First-principles data

crystal & symmetry & case & method & remark & result & measured \\
\hline
barium lanthanum tantalum selenide (Ba2LaTaSe6) & R-3 & - & HSE06 & - & volume 30.8 Å³ per atom & - \\
potassium silver tin selenide (KAg3SnSe4) & P-43m & - & r2SCAN+D3(BJ)-ATM & - & formation energy -0.36 eV per atom & - \\
Ag5Ba2SbSe5S & Cm & - & r2SCAN+rVV10 & - & formation energy -0.82 eV per atom & - \\
Cu2B2SSe3 & C2 & - & r2SCAN & - & mean electronic relative permittivity 8.607; long-wavelength refractive index (mean over directions) 2.934 & - \\
hafnium tin oxide (HfSnO4) & C2/c & +1.5% biaxial (100) strain at constant perpendicular cell length & HSE06 & - & computed smallest direct gap 4.760 eV & - \\
Zn4As2IBr & I-4 & - & PBEsol & doubtful & static dielectric constant 14.3 & - \\
yttrium gallium telluride (YGaTe3) & Cmc21 & - & r2SCAN+rVV10 & - & hole mass (harmonic mean over directions) 0.358 m_e & - \\
barium tin sulfide (BaSnS3) & R-3c & - & HSE06 & - & formation energy -1.12 eV per atom & - \\
Ta-Nb-Pt-Pd compound TaNbPt2Pd8 & C2/m & - & HISS & - & computed band gap 0.00 eV & - \\
WIn2PO8 & Cmmm & - & r2SCAN & - & density of states within about 0.4 eV of the Fermi level 0.208 states/eV per atom & - \\
Zr-Cu-Ni-Ga compound Zr3Cu2NiGa3 & P-62m & - & PBEsol & - & bulk modulus 144 GPa & - \\
monoclinic digallium trisulfide & - & - & LDA & - & computed smallest direct gap 1.613 eV & band gap = 2.8 eV \\
niobium titanium molybdenum silicide (NbTiMo2Si4) & Pm & - & r2SCAN & - & density of states within about 0.2 eV of the Fermi level 0.498 states/eV per atom & - \\
barium strontium calcium oxide (BaSrCa2O4) & Cmmm & - & PBEsol+D3(BJ) & doubtful: the cell and its end members may not have kept one structure & energy of mixing from BaSr3O4 and BaCa3O4 in the Cmmm structure 53.04 meV/atom & - \\
SnB2TiS6 & R-3 & (0001)-plane biaxial strain: -0.5% & r2SCAN & - & lowest optical phonon at the zone centre (negative if imaginary) 44.39 cm⁻¹ & - \\
rubidium sodium indium fluoride (Rb2NaInF6) & I4/m & (110)-plane biaxial strain: +2.4% & BLYP+D3(BJ) & doubtful & energy relative to the unstrained cell 4.702 meV/atom; mean in-plane stress, positive in tension 1.791 GPa & - \\
titanium molybdenum tin germanide (Ti3Mo3SnGe) & R3 & - & HSE06 & - & density of states within about 0.2 eV of the Fermi level 0.731 states/eV per atom & - \\
yttrium niobium nitride (YNbN2) & P63/mmc & +4.5% biaxial (0001) strain at constant perpendicular cell length & HSE06 & without LO-TO splitting & highest zone-center phonon frequency 639 cm⁻¹ & - \\
AgBC4N4 & P-43m & +0.75% uniaxial strain along [111] & r2SCAN & - & static dielectric constant 3.1 & - \\
Ta4NbVC3 & P3m1 & - & HISS & doubtful: the k-mesh, or the interpolation on it, may be too coarse & density of states within about 0.2 eV of the Fermi level 0.252 states/eV per atom & - \\
Nb-V-Mo compound NbV2Mo & F-43m & - & r2SCAN & - & volume 15.0 Å³ per atom & - \\
Sc2SiAl & Pmma & - & PBEsol & - & elastic Debye temperature 485.0 K & - \\
famatinite-type GaIn3As4 & - & - & PBEsol & - & bulk modulus 59 GPa & - \\
trigonal barium silicide & P-3m1 & (0001)-plane biaxial strain: +1.5% & PBEsol+D3 & - & volume 24.5 Å³ per atom & unstrained BaSi2 (P-3m1): volume = 25.20 Å³/atom (diffraction) \\
BaSrTlTaO6 & F-43m & - & BEEF-vdW & - & volume 15.3 Å³ per atom & - \\
Zn2TeS & P1 & - & r2SCAN+D3(BJ) & - & highest zone-centre vibration of the computed cell 334.1 cm⁻¹; energy of mixing from ZnTe and ZnS in the R-3m structure 20.72 meV/atom & - \\
MgZrNi4 & F-43m & - & r2SCAN & - & electron-phonon coupling constant λ 0.133; electrons' mean free path at 300 K 9.327 nm & - \\
rubidium gallium bromide (RbGaBr3) & C2/m & - & LDA & - & mean electron effective mass 0.65 electron masses & - \\
silver thallium bismuth oxide (Ag3TlBi2O6) & C2/m & - & PBEsol & doubtful: the cell and its end members may not have kept one structure & energy of mixing from AgTlO2 and AgBiO2 in the R-3m structure -16.54 meV/atom & - \\
magnesium tin lead arsenide (Mg2SnPb3As4) & Pm & - & MACE-MPA-0 (machine-learned potential) & - & volume 26.6 Å³ per atom & - \\
VSe & P63/mmc & -1% uniaxial strain along [0001] & MACE-MPA-0 (machine-learned potential) & not the ground state & lowest optical phonon at the zone centre (negative if imaginary) 158.7 cm⁻¹ & - \\
mercury difluoride (HgF2) & Fm-3m & - & RPA@r2SCAN & - & formation energy -1.49 eV per atom & formation enthalpy = -422.6 kJ/mol, or -1.46 eV/atom (cubic, 298 K) \\